DFT results

Formula, Space group, Case, Functional, Remark, Result, measured
SrHgSn, P63mc, +1% uniaxial strain along [0001], PET-MAD-S 1.6 (machine-learned potential), without LO-TO splitting, maximum zone-center phonon frequency (no LO-TO splitting) 132 1/cm, -
chalcopyrite CuGaSe2, -, +0.8% uniaxial strain along [100], DD-RSH-CAM, -, calculated minimum vertical band gap 1.766 eV, unstrained CuGaSe2 (I-42d): band gap = 1.68 eV (bulk)
Au2MnGeS4, "I-4, No. 82", on the lattice of Ag2MnGeS4, DFT-r2SCAN, -, maximum phonon frequency at Γ (simulation cell) 366.8 1/cm; maximum spin magnetic moment on a single atom 4.320 μ_B, -
TiWSi, "Pnma, No. 62", -, DFT-r2SCAN, without LO-TO splitting, maximum zone-center phonon frequency (no LO-TO splitting) 460 1/cm, -
Cs3HF2, "P-3m1, No. 164", -, rev-vdW-DF2, -, enthalpy of formation -1.92 eV per atom, -
AgAuNi10, C2/m, -, PET-OMat-S (machine-learned potential), -, shear sound speed (polycrystalline) 2.621 km s⁻¹; θD^el 382.9 K, -
NaCuAl2Se4, "I-4, No. 82", -, LAK, doubtful: it includes the strain energy of another functional's geometry, enthalpy of formation -0.94 eV per atom, -
Ni2Pt2Al, "C2/m, No. 12", -, r²SCAN+rVV10, -, mean density of states in a window of roughly ±0.4 eV centred on EF 1.064 states/eV per atom; enthalpy of mixing ΔH_mix from the I4/m end members Ni4Al and Pt4Al -81.59 meV atom⁻¹, -
Pd4Si, "Cmmm, No. 65", -, DFT-HSE06, -, enthalpy of formation -0.62 eV per atom, -
SrTiF6, "R-3, No. 148", -, AM05, -, calculated bandgap 4.89 eV, -
In4NP2As, "Cm, No. 8", -, DFT (LDA), -, cell volume per atom 22.8 Å³/atom, -
Mo2Co3Cu, "P-6m2, No. 187", -, DFT-PBEsol, doubtful; without LO-TO splitting, maximum zone-center phonon frequency (no LO-TO splitting) 287 1/cm, -
ordered In0.5Al0.5Au, "P4/mmm, No. 123", -, MACE-MPA-0 (machine-learned potential), doubtful: it relaxed to a cell whose proportions differ from the given one's by over 8%, lowest zone-center optical phonon frequency (negative if imaginary) -39.05 1/cm, -
KAgZnSeS, "P-1, No. 2", -, DFT-PBEsol, doubtful: it relaxed to a cell whose proportions differ from the given one's by over 8%, harmonic average of the effective mass of holes over crystal directions 0.529 m_0; arithmetic mean of the Voigt and Reuss shear moduli 8.33 GPa; Hill-averaged Young's modulus 22.35 GPa; Poisson's ratio νH in the Hill approximation 0.342; isotropic aggregate VP 2.828 km s⁻¹, -
CsLaIn2I6, R3, +1.6% biaxial strain in the (0001) plane, DFT (LDA), -, energy difference ΔE with respect to the unstrained lattice 1.019 meV atom⁻¹; mean biaxial stress (tension positive) 0.223 GPa, -
LiAlSe2, P-3m1, -, r²SCAN+D3(BJ), -, harmonic average of the effective mass of holes over crystal directions 0.493 m_0, -
ZnSnSbBi, "R3m, No. 160", -, DFT-PBEsol, without LO-TO splitting, maximum zone-center phonon frequency (no LO-TO splitting) 182 1/cm, -
ordered Sr0.75Ba0.25S, "Cmmm, No. 65", -, SCAN+rVV10, doubtful, electron effective mass 0.42 m_0, -
LiCaZnF6, "P312, No. 149", on the lattice of LiSrZnF6, DFT-r2SCAN, -, average nearest-neighbor distance ⟨dNN⟩ 2.015 Å; average nearest-neighbor distance at the 6-coordinate Ca site 2.352 Å, -
Au2Al2SeS3, "Cm, No. 8", -, DFT-PBEsol, without LO-TO splitting, maximum zone-center phonon frequency (no LO-TO splitting) 418 1/cm, -
half-Heusler ZrCoAs, -, -2.4% biaxial strain in the (001) plane, SCAN0, -, cell volume per atom 15.2 Å³/atom, -
Sn2CrMoS8, "P3m1, No. 156", -, DFT-HSE06, not the ground state, magnetic moment per atom 0.17 μB/atom, -
V2Co, "I4/mcm, No. 140", -, PET-OMat-S (machine-learned potential), -, C44 70.96 GPa; Poisson's ratio νH in the Hill approximation 0.353; isotropic aggregate VP 6.438 km s⁻¹; shear sound speed (polycrystalline) 3.065 km s⁻¹; θD^el 440.2 K, -
CaGaPO, "P3m1, No. 156", -, DFT-r2SCAN, -, calculated density 3.644 g cm⁻³; average nearest-neighbor distance ⟨dNN⟩ 2.110 Å; a 3.776 Å; length of lattice vector c 5.786 Å; average nearest-neighbor distance at the 3-coordinate Ca site 2.323 Å, -
Sn2GeSi5, P3m1, -, DFT-PBEsol, -, cell volume per atom 23.6 Å³/atom, -
MgPbP2, "I-42d, No. 122", -, GAM, -, C13 36.23 GPa; C33 71.77 GPa; C44 36.69 GPa; Poisson's ratio νH in the Hill approximation 0.263; isotropic aggregate VP 4.298 km s⁻¹; shear sound speed (polycrystalline) 2.439 km s⁻¹, -
Au3Cu, "I4/mmm, No. 139", +2.4% biaxial strain in the (100) plane, DFT-r2SCAN, -, cell volume per atom 16.2 Å³/atom, unstrained Au3Cu (Pm-3m): volume = 17.07 Å³/atom (diffraction)
TiF3, "Pm-3m, No. 221", -, DFT-r2SCAN, -, calculated bandgap 0.00 eV, -
Cu2InBSe4, "I-4, No. 82", -, r²SCAN+SOC, -, cell volume per atom 20.6 Å³/atom, -
Y2Ag4GaSi3, "Amm2, No. 38", -, MACE-MPA-0 (machine-learned potential), -, enthalpy of formation -0.40 eV per atom, -
CsYIn2Br3Cl3, "P1, No. 1", -, DFT-PBEsol, -, arithmetic mean of the Voigt and Reuss shear moduli 2.42 GPa; Hill-averaged Young's modulus 6.56 GPa; maximum phonon frequency at Γ (simulation cell) 241.0 1/cm; enthalpy of mixing ΔH_mix from the R3 end members CsYIn2Cl6 and CsYIn2Br6 -0.391 meV atom⁻¹; Poisson's ratio νH in the Hill approximation 0.356; isotropic aggregate VP 1.719 km s⁻¹, -
Ti4C3Si, "Pmm2, No. 25", -, optB88-vdW, -, cell volume per atom 12.4 Å³/atom, -